Q: What does DFT (PBEsol) give for a Sb_Ge center in rhombohedral ordered Ge0.125Si0.875 [R3m] (sublattice concentration 1/4)?
A: The lattice constant a is 3.881 Å, the mean distance from the doped site to its 4 nearest neighbours is 2.558 Å and the change in volume per atom is 1.117 %.

Q: What does DFT (r2SCAN) give for an As_Te center in rhombohedral PbCdSTe [R3m] (with 7.69% arsenic)?
A: The lattice constant a is 4.223 Å, the lattice constant c is 20.94 Å, the mean distance from the doped site to its 6 nearest neighbours is 2.893 Å and the change in volume per atom is -0.780 %.

Q: What does DFT (PBEsol) give for a P_Sn center in antiperovskite Sr3SnO (sublattice concentration 1/7)?
A: The lattice constant a is 5.068 Å, the mean distance from the doped site to its 12 nearest neighbours is 3.566 Å and the change in volume per atom is -1.414 %.

Task: estimate the DFT (PBE) result for rock-salt ScSb [Fm-3m].
Answer: lattice constant a 5.890 Å, density 5.418 g/cm³, mean distance to the nearest neighbour 2.945 Å and shortest distance between two atoms 2.945 Å
As measured, it has a = 5.859 Å (NaCl type).

Q: What does DFT (PBE) give for monoclinic Cu2SnS3 [Cc]?
A: The lattice constant a is 6.710 Å, the lattice constant b is 11.62 Å, the lattice constant c is 6.740 Å, the density is 4.591 g/cm³, the mean distance to the nearest neighbour is 2.336 Å and the β of the conventional cell is 109.7 °.
As measured, it has a = 6.66, b = 11.54, c = 6.66 Å (powder, XRD, on the paper's own axes) and a density of 4.708 g/cm³ (monoclinic, X-ray density).

Task: estimate the DFT (PBEsol) result for a (111)-oriented slab of LiAu3 (thickness t ≈ 9 Å).
Answer: lattice constant a 5.632 Å, mean distance to the nearest neighbour 2.796 Å and height between the outermost atoms 7.290 Å

Q: What does DFT (PBE) give for Cd3Hg2S3Se2 [R3m]?
A: The lattice constant a is 4.285 Å and the lattice constant c is 52.51 Å.

Q: What does DFT (PBEsol) give for a N_O center (site 2 of 3) in orthorhombic Ru3PtO8 [Cmmm] (with 6.25% nitrogen)?
A: The lattice constant a is 6.336 Å, the lattice constant b is 6.362 Å, the lattice constant c is 6.216 Å, the mean distance from the doped site to its 3 nearest neighbours is 1.907 Å and the change in volume per atom is 0.138 %.

Task: estimate the DFT (PBEsol) result for tetragonal MgScSe2I [I-4m2].
Answer: lattice constant a 4.262 Å and lattice constant c 15.91 Å

Q: What does DFT (PBEsol) give for Zn substituting for B in AlBN2 [#156] (under -1% of biaxial strain in the (0001) plane, 1 in 9)?
A: The lattice constant a is 2.823 Å, the lattice constant c is 4.746 Å, the mean distance from the doped site to its 4 nearest neighbours is 1.969 Å and the change in volume per atom is 1.375 %.

Q: What does DFT (PBEsol) give for tetragonal ordered Hf0.5Zr0.5SiO4 [I-4m2]?
A: The lattice constant a is 6.590 Å, the lattice constant c is 5.973 Å, the density is 5.812 g/cm³, the mean distance to the nearest neighbour is 1.713 Å and the mean distance from Si to its 4 nearest neighbours is 1.632 Å.

Task: estimate the DFT (r2SCAN) result for a Ga_Al center (site 1 of 4) in monoclinic Ti2NbAl9 [C2/m] (sublattice concentration 1/18).
Answer: lattice constant a 13.80 Å, lattice constant b 5.401 Å, lattice constant c 5.074 Å, mean distance from the doped site to its 12 nearest neighbours 2.817 Å and change in volume per atom -0.014 %